Calculated properties

| Formula | Symmetry | Theory | Remark | Mean atomic volume [Å^3/atom] | experiment |
|---|---|---|---|---|---|
| Ru2P (diruthenium phosphide) | Fm-3m | PET-OMat-S (machine-learned potential) | - | 14 | Ru2P (Pnma): volume 13.09 Å³/atom (diffraction) |
| hexagonal ferrous telluride | - | CHGNet 0.3.0 (machine-learned potential) | - | 18 | volume 17.67 Å³/atom (diffraction) |
| BCoN2 | P-6m2 | DFT-LDA | doubtful: it relaxed to a cell whose proportions differ from the given one's by over 8% | 10 | - |
| ZrSn3S8 | R-3m | DFT (PBEsol) | - | 23 | - |